First-principles data

Compound; Space group; Case; Theory; Result; measured
MgCoRh2; P4/mmm; -; r2SCAN; "principal EFG component Vzz at the Mg site -0.06 ×10²¹ V/m²; ηQ(Mg) 0.00; size of the Mg NMR quadrupolar coupling CQ 0.272 MHz; Mg NQR frequency ν_NQR (highest line) 0.082 MHz; principal EFG component Vzz at the Co site -2.53 ×10²¹ V/m²; ηQ(Co) 0.00"; -
Sr2AuAs; R-3m; -; r²SCAN + SOC; r²SCAN bandgap including SOC 0.29 eV; -
V12RuGe3; Pmmm; -; r2SCAN; "absorption cross section per unit volume of a small sphere in water from 400 to 700 nm 11 μm²/μm³; absorption cross section per unit volume of a small sphere in water from 700 to 1350 nm 3.0 μm²/μm³"; -
LiSrMgSn2; I-4m2; 119Sn Mössbauer spectrum; r2SCAN; "tin isomer shift referenced to SnO2 or CaSnO3 1.92 mm/s; quadrupole splitting (QS) at the Sn site -0.76 mm/s; principal EFG component Vzz at the Sn site 9.16 ×10²¹ V/m²; ηQ(Sn) 0.16"; -
Ag2MgNpS4; P2/m; -; r²SCAN shifted to the HSE06 gap; "n(589 nm) at 41° from the a axis 3.02; refractive index n along [010] at λ = 589 nm 3.14; principal index of refraction at λ = 589 nm with vibration direction 22° from c 3.37"; -
Sr5InGa5; P-6m2; -; r2SCAN; "shear modulus 20.4 GPa; elastic modulus (E) 51.6 GPa; lateral contraction ratio ν 0.26; D_calc 4.86 g/cm^3; inverse volume compressibility 36.3 GPa; A^U 0.01"; -
ordered Sr0.5Ca0.5SiP2; I-4; -; GW (G0W0@r²SCAN); "theoretical direct gap Eg^dir 2.41 eV; Z factor at the valence band edge 0.76; Z(CBM) 0.78; theoretical E_gap with SO coupling 2.31 eV; theoretical direct band gap with SOC 2.41 eV"; -
CaZn2Sb2; P-3m1; -; r²SCAN+rVV10; theoretical E_gap 0.16 eV; band gap 0.26 eV (polycrystal, thermal gap from the Seebeck maximum)
DyCu3Ga2; P6/mmm; -; r2SCAN; "unscreened Drude plasma energy 5.30 eV; lowest principal unscreened plasma frequency 5.00 eV; position of the lowest plasmon resonance 14.81 eV; Q_LSP (−ε′/ε″) at 633 nm 0.31; percentage of solar radiation absorbed by an opaque slab 38 %; fraction of daylight transmitted by a 10-nm-thick film 33 %"; -
Sc4Sb3; I-43d; -; r2SCAN; "Bader volume averaged over Sc sites 13.1 Å³; Bader volume averaged over Sb sites 37.7 Å³"; -
ordered CaAs0.5P0.5; R3m; -; r²SCAN+rVV10; mean atomic volume 25.2 Å³ per atom; -
LiInSnO4; Imma; -; r2SCAN; mean atomic volume 12.7 Å³ per atom; -
K2Ga2As3; P2_1/c; -; r²SCAN+rVV10; mean atomic volume 25.6 Å³ per atom; volume 25.95 Å³/atom (diffraction)
Rh3GeBi2; Cmc21; -; r2SCAN; "unscreened Drude plasma energy 2.79 eV; lowest principal unscreened plasma frequency 2.47 eV; position of the lowest plasmon resonance 18.04 eV; Q_LSP (−ε′/ε″) at 633 nm 0.05; percentage of solar radiation absorbed by an opaque slab 43 %; fraction of daylight transmitted by a 10-nm-thick film 24 %"; -
Na2SrGeS4; R3c; -; r2SCAN; "Ge 4s electron count per atom (filled states) 1.2; centre of gravity of the occupied Ge 4s states with respect to the top of the valence band -9.53 eV; Ge 4p electron count per atom (filled states) 2.2; S 3p electron count per atom (filled states) 5.0; centre of gravity of the occupied S 3p states with respect to the top of the valence band -1.47 eV"; -
CoAl2; P-62m; -; r2SCAN; "absorption cross section per unit volume of a small sphere in water from 400 to 700 nm 11 μm²/μm³; absorption cross section per unit volume of a small sphere in water from 700 to 1350 nm 5.8 μm²/μm³"; -